crystal	symmetry	case	functional	remark	magnetic moment [μB/atom]	experiment
CdCo2As2O8	Fddd	-	PBE+U	-	0.00	-
Mn4Fe3AgO12	Im-3	-	PBE+U	-	0.05	-
VW2NbS8	P3m1	-	DFT (PBE)	-	0.06	-
Mn2CoSn	F-43m	-	DFT (PBEsol)	-	1.81	saturation moment per atom 0.745 μB (polycrystal, 5 K, SQUID)
FeIr6Pd	P4/mmm	-	DFT (PBE)	-	0.31	-
Ba2TaOsO6	P4/mmm	-	rSCAN	doubtful	0.12	-
Mn2Ni4ZnGe	C2/m	-2.4% uniaxial strain parallel to [001]	DFT-LDA	-	1.01	-
manganese ditelluride (MnTe2)	Pa-3	lattice parameters set to RuTe2 values	DFT-LDA	-	0.84	-
Ni4Cu3Al11	Amm2	-	DFT (PBE)	-	0.00	-
Fe2CoAu	P4/mmm	-	DFT (PBE)	-	1.81	-
MnVAsSb	P3m1	under 2 GPa	DFT (PBEsol)	-	0.84	-
Gd2Fe5Si8	P-3m1	-	PBE+U	-	0.95	-